DFT results

- monoclinic K6TaNbSe16 (space group C2, No. 5): GLLB-SC calculated min. direct gap 1.611 eV
- tetragonal perovskite PbTiO3: rVV10 calculated min. direct gap 2.792 eV
- orthorhombic SbTaCl8 (space group Cmmm, No. 65), at 2 GPa: PBE+D3(BJ) calculated min. direct gap 1.119 eV
- orthorhombic In2Ga2AlN5 (space group Imm2, No. 44), (001)-plane biaxial strain: +2%: PBE calculated min. direct gap 0.940 eV
- anatase-type ZrO2 (space group I41/amd): GW (G0W0 from PBE) calculated min. direct gap 5.886 eV; vs observed: ZrO2 (monoclinic, P21/c): smallest direct gap = 5.3 eV (electron energy loss spectroscopy)
- Si2GeSn (space group P-4m2), +0.75% biaxial strain in the (001) plane: HSE06 calculated min. direct gap 0.753 eV
- Li2TiMoO6 (space group R3), on the lattice of Li2SnMoO6: LDA calculated min. direct gap 2.706 eV
- orthorhombic Ga5P2As3 (space group Imm2, No. 44), under uniaxial strain of +2% in the [010] direction, other dimensions fixed: HSE06@PBE calculated min. direct gap 1.562 eV; vs observed: unstrained GaAs0.6P0.4 (alloy, F-43m): band gap = 1.91 eV (300 K)
- rhombohedral Zn2InAl3O8 (space group R-3m, No. 166): LDA calculated min. direct gap 3.189 eV
- Sn2SSe, 2D sheet: SCAN calculated min. direct gap 1.201 eV
- wurtzite AlP (space group P63mc): HSE06 calculated min. direct gap 3.235 eV; vs observed: AlP (F-43m): smallest direct gap = 3.62 eV (experimental value from Madelung's handbook)
- Ag2S (space group Cmcm), -1% biaxial strain in the (001) plane: HSE06 calculated min. direct gap 2.231 eV; vs observed: unstrained Ag2S (P21/c): band gap = 1.1 eV (approximate value)
- GaN: HSE06 calculated min. direct gap 2.942 eV; vs observed: band gap = 3.45 eV (hexagonal)
- Al5InAs3P3 (space group P1), +1.2% uniaxial strain along [100]: PBEsol calculated min. direct gap 1.513 eV
- ScInAl2N4 (space group P3m1): HSE06 calculated min. direct gap 2.707 eV
- rhombohedral LiCuCl2 (space group R-3m, No. 166), at 6 GPa: HSE06 calculated min. direct gap 4.715 eV
- h-BN, at 1 GPa: PBEsol calculated min. direct gap 3.316 eV; vs observed: BN (hexagonal (layered), P63/mmc): smallest direct gap = 6.42 eV (film, 300 K, photocurrent excitation spectroscopy)
- trigonal InGa3SeS3 (space group P3m1, No. 156), -1% [0001] uniaxial strain: rSCAN calculated min. direct gap 1.453 eV
- alpha-PbO2-type SnO2: RPBE calculated min. direct gap 1.425 eV; vs observed: SnO2 (Pbcn): band gap = 3.74 eV (film, optical transmission)
- AlSb (space group F-43m), +2.4% biaxial strain in the (111) plane, other dimensions held: HSE06@PBE calculated min. direct gap 1.661 eV; vs observed: unstrained AlSb (F-43m): smallest direct gap = 2.22 eV
- monoclinic Sn2Zn3SeTe4 (space group Cm, No. 8): HSE06@PBE calculated min. direct gap 0.787 eV
- tetragonal K2MgH4 (space group I4/mmm, No. 139): LDA (VWN) calculated min. direct gap 3.554 eV
- triclinic Rb4SnO4 (space group P-1, No. 2): PBE calculated min. direct gap 2.258 eV
- rhombohedral Zn2HfSnO6 (space group R3, No. 146), (11-20)-plane biaxial strain: -0.8%: PBE0@PBE calculated min. direct gap 5.371 eV